HSE run on monoclinic BiGdS3 in Cm finished: max. atomic spin moment m_s = 6.860 Bohr magnetons
HSE run on Co5GaAl4 in P4/mmm, (110) surface, 4.0 Å film finished: max. atomic spin moment m_s = 1.787 Bohr magnetons
r²SCAN+rVV10 run on orthorhombic CuRuO4 in Pnc2, Fe_Ru center, 1/4 substitution finished: max. atomic spin moment m_s = 2.424 Bohr magnetons
PBEsol+SOC run on cubic KAt (potassium astatide) in Fm-3m, neutral H_i center, periodic cell with 32 atoms (remark: doubtful: differences from other cells or methods may come from unequal k-meshes, smearings or other settings) finished: max. atomic spin moment m_s = 0.260 Bohr magnetons
r²SCAN run on monoclinic SnMnCa2Se4 in P2/m, neutral V_Ca center (site 2 of 2), periodic cell with 32 atoms finished: max. atomic spin moment m_s = 4.632 Bohr magnetons
HSE run on trigonal Mo2VCsO8 in P-3m1, (10-10) face, 14.7 Å thin film finished: max. atomic spin moment m_s = 1.586 Bohr magnetons
r²SCAN+rVV10 run on trigonal CrNaSe2 in P-3m1 finished: max. atomic spin moment m_s = 3.066 Bohr magnetons; vs measured: CrNaSe2 (R-3m): ordered moment = 2.3 μB (for Cr, neutron diffraction)
HSE run on tetragonal UOS (uranium oxysulfide) in P4/nmm, (100) face, 3.7 Å thin film finished: max. atomic spin moment m_s = 1.663 Bohr magnetons
r²SCAN+D3(BJ) run on palmierite-type strontium orthovanadate, Ir_Sr center (10-fold site), 1/6 substitution (remark: doubtful: differences from other cells or methods may come from unequal k-meshes, smearings or other settings) finished: max. atomic spin moment m_s = 1.932 Bohr magnetons
r²SCAN+rVV10 run on perovskite CoNaF3, (100) face, 11.2 Å thin film (remark: not the ground state) finished: max. atomic spin moment m_s = 2.697 Bohr magnetons
r²SCAN+rVV10 run on cubic Cr4GaCuS8 in F-43m (remark: not the ground state) finished: max. atomic spin moment m_s = 2.884 Bohr magnetons; vs measured: ordered moment = 2.47 μB (for Cr, 2 K, powder neutron diffraction)
GGA-PBEsol run on Mg5VO6 in C2/m, (010) surface, 4.5 Å film finished: max. atomic spin moment m_s = 1.429 Bohr magnetons
rev-vdW-DF2 run on PuOI in P4/nmm, sheet, 1 layer finished: max. atomic spin moment m_s = 4.995 Bohr magnetons
rVV10+SOC run on tetragonal CoMnTe2 in P-4m2, two-dimensional (2D) nanosheet, 1 layer thick (remark: doubtful: the cells may be in different spin or electronic states, so their differences needn't come from the stated change) finished: max. atomic spin moment m_s = 2.727 Bohr magnetons
HSE12 run on KVSe2 in P63/mmc, (11-20) surface, 3.5 Å film finished: max. atomic spin moment m_s = 2.021 Bohr magnetons
WC run on Cu2MnSiS4 in I-42m, (100) surface, 5.3 Å film finished: max. atomic spin moment m_s = 3.898 Bohr magnetons
SCAN+rVV10 run on GaNiO3, slab model of the (001) surface, film thickness ca. 9 Å, {0001} surface in the underlying hexagonal setting, Al substitution at the outermost Ga positions finished: max. atomic spin moment m_s = 1.574 Bohr magnetons
r²SCAN+rVV10 run on Ag2MnCr2S6 in C2/m finished: max. atomic spin moment m_s = 3.218 Bohr magnetons
r²SCAN+D3(BJ) run on monoclinic V2CaO5 in P2_1/m finished: max. atomic spin moment m_s = 0.765 Bohr magnetons
HSE run on tetragonal gadolinium niobate, (101) face, 9.4 Å thin film finished: max. atomic spin moment m_s = 6.943 Bohr magnetons
HSE run on orthorhombic AgUCsSe3 in Cmcm finished: max. atomic spin moment m_s = 1.952 Bohr magnetons
revPBE0 run on cubic HoNaRb2F6 in Fm-3m finished: max. atomic spin moment m_s = 3.932 Bohr magnetons
r²SCAN run on ilmenite cadmium metastannate in R-3, C_O center, 1/24 substitution (remark: doubtful) finished: max. atomic spin moment m_s = 1.079 Bohr magnetons
r²SCAN+rVV10 run on CsCr5S8 in C2/m (remark: not the ground state) finished: max. atomic spin moment m_s = 2.912 Bohr magnetons